Computed values

crystal	space group	system	method	remark	longitudinal speed of sound in a polycrystal [km/s]	transverse speed of sound in a polycrystal [km/s]	elastic Debye temperature [K]	expt.
Cd3GaN	Pm-3m	-	PET-OMat-S (machine-learned potential)	-	3.329	1.170	145.4	-
Nb₆AlAs	#200	-	PET-OMAD-S (machine-learned potential)	-	5.382	2.809	365.4	-
Mo6CoPt	Pm-3	-	MACE-MPA-0 (machine-learned potential)	-	5.784	2.624	355.3	-
SnS₂	#205	-	GGA-PBE	doubtful	4.633	2.125	255.4	-
Heusler NbRu₂Al	-	-	PET-OMat-S (machine-learned potential)	-	6.465	3.552	479.4	-
NaMoSe₃	#221	-	PET-MAD-S 1.6 (machine-learned potential)	-	3.939	0.999	116.5	-
rock-salt SnSb	#225	-	PET-OMAD-S (machine-learned potential)	-	3.579	1.956	213.5	SnSb (rhombohedral, incommensurately modulated superlattice, R-3m): Debye temperature 208 K (calorimetric, specific heat)
Ga₃YN₄	#215	at the lattice parameters of Ga₃InN₄	GFN1-xTB (tight binding)	-	4.013	2.399	329.5	-
AgAl₃	#221	at the lattice parameters of CuAl₃	PET-MAD-S 1.6 (machine-learned potential)	-	6.576	3.270	448.0	-
normal spinel MnGa₂O₄	-	-	SevenNet-l3i5 (machine-learned potential)	not the ground state	6.554	3.038	454.2	-
Hf	#225	-	MACE-MPA-0 (machine-learned potential)	-	3.362	1.511	180.4	Hf (P63/mmc): longitudinal speed of sound 3671 m/s, Debye temperature 260 K (calorimetric); Hf (hcp, P63/mmc): transverse speed of sound 2000 m/s, or 2 km/s
B2 MgAg	#221	-	PET-OMat-S (machine-learned potential)	-	4.105	2.182	274.4	-
rock-salt ScN	Fm-3m	-	GGA-PBEsol	-	9.964	6.156	903.9	Debye temperature 721 K
Se	#221	-	MACE-MPA-0 (machine-learned potential)	-	3.948	1.603	188.7	Se (amorphous): longitudinal speed of sound 1.84 km/s (ultrasonic), transverse speed of sound 0.96 km/s (290 K); Se (phase not stated): Debye temperature 150 K (calorimetric, Debye fit near T/theta = 0.3)
ZnO	#166	at the lattice parameters of NiO	SevenNet-l3i5 (machine-learned potential)	-	6.965	3.323	526.9	unstrained ZnO (P63mc): Debye temperature 414 K (calorimetric, T→0 limit from published cryogenic heat capacities); unstrained ZnO (hexagonal, point group 6mm, P63mc): longitudinal speed of sound 6400 m/s (single crystal, extensional mode); unstrained ZnO (wurtzite, P63mc): transverse speed of sound 2.833 km/s (single crystal, 293 K, Hill average from single-crystal constants, ultrasonic pulse)
zinc-blende CdTe	-	-	PET-MAD-S 1.6 (machine-learned potential)	-	2.949	1.276	130.9	longitudinal speed of sound 3.08 km/s, transverse speed of sound 1.7 km/s (zincblende, 300 K), Debye temperature 160 K (calorimetric, limit T to 0 K)
L12 CdPt₃	-	-	MACE-MPA-0 (machine-learned potential)	-	3.756	1.817	238.9	-
Au3Ag	Pm-3m	on the lattice of Au3Zn	PET-OMat-S (machine-learned potential)	-	3.270	1.147	150.4	-
SnOS	#198	-	PET-OMAD-S (machine-learned potential)	-	4.888	2.131	286.9	-
rock-salt GeSe	Fm-3m	-	r2SCAN meta-GGA	-	4.574	2.778	325.3	-
ZrNi₃	#221	at the lattice parameters of TiNi₃	SevenNet-l3i5 (machine-learned potential)	-	6.659	2.841	420.9	-
MgTiO3	Pm-3m	-	SevenNet-l3i5 (machine-learned potential)	-	9.156	4.853	718.7	MgTiO3 (R-3): Debye temperature 687 K (from elastic constants, from the density and sound velocities measured by Liebermann); MgTiO3 (ilmenite structure, R-3): longitudinal speed of sound 8.38 km/s (polycrystal), transverse speed of sound 4.49 km/s (polycrystal)
OsS₂	#205	at the lattice parameters of FeS₂	PET-MAD-S 1.6 (machine-learned potential)	-	7.234	4.054	569.5	-
MgNiFe₄O₈	#216	-	PET-OMat-S (machine-learned potential)	-	5.323	3.788	562.8	-